Calculated properties

Q: What does rev-vdW-DF2 give for trigonal Ge2As2Te5 (P-3m1, no. 164)?
A: The computed minimum direct energy gap is 0.375 eV.

Task: estimate the LDA result for monoclinic ordered InAl0.5Ga0.5MgO4 (Pm, no. 6).
Answer: me* 0.25 m₀

Q: What does PBEsol give for InZnAlO4 (R3m)?
A: The lowest ω_opt(Γ) (< 0 if imaginary) is 66.08 cm⁻¹.

Q: What does LAK give for tetragonal MgPd5P (P4/mmm, no. 123)?
A: The average volume per atom is 16.1 Å³/atom.

Q: What does WC give for tetragonal RuIrSi4 (P4/mmm, no. 123) (+2% biaxial strain in the (110) plane)?
A: The density of states within about 0.2 eV of the Fermi energy is 0.561 states/eV per atom.

Task: estimate the LAK result for rhombohedral TiTaCSi (R3m, no. 160).
Answer: density of states within about 0.2 eV of the Fermi energy 0.537 states/eV per atom and avg. Fermi velocity vF 4.828 10⁵ m/s

Task: estimate the PBEsol result for ScGaSb2 (P3m1) (on the lattice of AlGaSb2) (remark: without LO-TO splitting).
Answer: highest phonon wavenumber at q = 0 (without LO–TO splitting) 259 cm⁻¹

Q: What does Stillinger-Weber (force field) give for wurtzite GaN (P63mc)?
A: The average volume per atom is 11.5 Å³/atom.
Experimentally, it has a volume of 11.52 Å³/atom (diffraction).

Task: estimate the PBE result for orthorhombic Zr5Fe2B2C5 (Cmmm, no. 65).
Answer: length of lattice vector a 7.628 Å, length of lattice vector b 13.25 Å and c-axis lattice parameter 3.335 Å

Task: estimate the optB88-vdW result for trigonal Na2ZrWCl6 (P-3m1, no. 164).
Answer: average volume per atom 23.7 Å³/atom

Task: estimate the LDA result for MnCoAs4 (P2/m) (-1% biaxial strain in the (001) plane).
Answer: computed E_gap 0.00 eV

Task: estimate the PBE result for ZnPbPSb (Pmm2).
Answer: avg. Fermi velocity vF 4.279 10⁵ m/s

Q: What does PBE give for monoclinic Os3NiSb3As5 (Pm, no. 6) (-3% biaxial strain in the (001) plane)?
A: The ΔE vs. the undeformed cell is 31.46 meV atom⁻¹ and the average in-plane stress (tensile positive) is -9.350 GPa.

Q: What does PBE give for trigonal CdZn2O3 (P3m1, no. 156)?
A: The crystal density is 5.820 g/cm^3, the average nearest-neighbor distance is 2.026 Å, the length of lattice vector a is 3.383 Å, the c-axis lattice parameter is 16.76 Å and the average distance from the Cd site to its 4 nearest neighbors is 2.194 Å.

Task: estimate the r2SCAN result for orthorhombic ZrS2 (Pca2_1, no. 29).
Answer: crystal density 4.256 g/cm^3, average nearest-neighbor distance 2.540 Å, length of lattice vector a 6.430 Å, length of lattice vector b 6.103 Å, c-axis lattice parameter 6.177 Å and shortest interatomic distance involving Zr 2.494 Å
When ZrS2 (hexagonal, P-3m1) is measured, the density is 3.82 g/cm³ (theoretical density).

Q: What does PBEsol give for α-quartz SiO2 (+0.75% biaxial strain in the (11-20) plane)?
A: The ΔE vs. the undeformed cell is 0.287 meV atom⁻¹ and the average in-plane stress (tensile positive) is 0.720 GPa.